| compound | space group | system | experimental value | theory | remark | top optical phonon [cm⁻¹] |
|---|---|---|---|---|---|---|
| intermetallic NiPt3Cu8 | P-3m1 | - | - | r²SCAN | without LO-TO splitting | 251 |
| In5Al2As4P3 | R3m | +2.25% shear strain between [1-100] and [0001] | - | HSE | without LO-TO splitting | 439 |
| potassium strontium cadmium sulfide (K2SrCd2S4) | C2/m | - | - | r²SCAN | without LO-TO splitting | 299 |
| caesium silver bismuth chloride double perovskite | - | - | highest zone-centre phonon = 282 cm⁻¹ (powder, Raman) | SevenNet-0+D3(BJ) (machine-learned potential) | without LO-TO splitting | 271 |
| cadmium thioindate | I-42m | on the lattice of CdIn2Se4 | unstrained CdIn2S4 (spinel, Fd-3m): highest zone-centre phonon = 374 cm⁻¹ (76 K, A1g, Raman) | GGA-PBEsol | without LO-TO splitting | 292 |
| manganese platinum germanide (Mn2PtGe) | P4/mmm | - | - | SevenNet-0 (machine-learned potential) | without LO-TO splitting | 192 |
| silver chromium nickel sulfide (AgCr4NiS8) | F-43m | on the lattice of AgCr4NiSe8 | - | GGA-PBEsol | doubtful; without LO-TO splitting | 328 |
| strontium hafnium oxide | Cmcm | - | - | r²SCAN | without LO-TO splitting | 742 |